First-principles data

Within HSE06 hybrid DFT, Y$_2$ScGaN$_4$ (space group No. 25) is found to have an E$_f$ of -1.40 eV atom⁻¹.
Sc4TiMnPt6 (space group P-3m1) was studied in BEEF-vdW, where its net spin moment equals 0.30 μ_B/atom.
SrAg2SnS3Se (space group P21) was studied in optPBE-vdW (remark: doubtful: it includes the strain energy of another functional's geometry), where its E$_f$ equals -0.81 eV atom⁻¹.
Cd4SSeTe2 (space group Amm2) was studied in Stillinger-Weber (force field), where its V/N equals 29.9 Å³ per atom.
MgPb$_3$S$_3$Se (space group No. 160) ((0001) in-plane biaxial strain of +1.5%) was studied in GGA-PBEsol, where its median optical transition energy E$_{med}$ equals 3.099 eV, its E$_{strained}$ − E$_{unstrained}$ equals 2.822 meV/atom and its mean in-plane stress σ$_∥$ (positive = tensile) equals 1.262 GPa.
NiCu4Ag4 (space group I4/mmm) was studied in GGA-PBEsol, where its C33 equals 170.9 GPa, its C44 equals 77.41 GPa, its polycrystalline Poisson's ratio ν (Hill average) equals 0.362, its longitudinal sound speed in the polycrystalline material equals 4.526 km/s, its transverse acoustic velocity v$_T$ in polycrystalline form equals 2.107 km/s and its Debye temperature from elastic constants equals 295.7 K.
trigonal Ge$_2$Sb$_2$Te$_5$ was studied in MS2 (remark: doubtful: the k-mesh, or the interpolation on it, may be too coarse), where its electronic density of states near the Fermi level (within about 0.2 eV) equals 0.105 states/eV per atom.
Within rev-vdW-DF2, HBr phase III is found to have a V/N of 22.3 Å³ per atom. In the lab, it shows a volume of 23.36 Å³/atom (diffraction).